Calculated properties

Q: What does HSE06 give for InAl<sub>3</sub>N<sub>3</sub>Sb (P3m1, No. 156)?
A: The calculated electronic band gap is 0.00 eV.

In experiments on CuInO2 (R-3m), the volume is 13.60 Å³/atom (diffraction).
Q: What does r²SCAN+D4+SOC give for 3R-copper indium oxide?
A: The volume is 13.6 Å³ per atom.

Task: estimate the r2SCAN result for RbSrMg<sub>4</sub> (F-43m, No. 216).
Answer: mass density 2.221 g cm⁻³, mean nearest-neighbour (NN) spacing 3.460 Å, unit cell dimension a 9.315 Å and mean Rb-site bond distance (CN = 16) 3.907 Å

Q: What does HSE06 give for B19 TiPd (Pmma, No. 51) (remark: without LO-TO splitting)?
A: The highest-frequency Γ mode without LO–TO splitting is 246 cm-1.

Q: What does HSE03 give for La<sub>3</sub>AuAl<sub>3</sub>Si<sub>2</sub> (P-62m, No. 189)?
A: The density of states N(E) averaged over approximately E<sub>F</sub> ± 0.2 eV is 0.413 states/eV per atom.

Task: estimate the r2SCAN result for Al<sub>4</sub>CO<sub>4</sub> (aluminum tetraoxycarbide) (Cmc2<sub>1</sub>, No. 36) (ε_[010] = +2%, uniaxial).
Answer: longest C bond length in the first coordination shell 1.960 Å and mean transverse normal strain -0.519 %

Task: estimate the HISS result for TiVSeTe<sub>3</sub> (P3m1, No. 156).
Answer: magnetic moment per atom 0.17 μ_B/atom

Q: What does PBEsol give for Cs<sub>2</sub>KPdCl<sub>5</sub>F (Cm, No. 8)?
A: The isotropic shear modulus μ (Hill approximation) is 8.08 GPa, the aggregate Young's modulus Y (VRH) is 21.40 GPa, the Poisson's ratio from the Hill-averaged bulk and shear moduli is 0.325, the longitudinal acoustic velocity (polycrystalline average) is 2.942 km/s, the S-wave velocity of the polycrystalline material is 1.498 km/s and the Debye temperature from elastic constants is 164.5 K.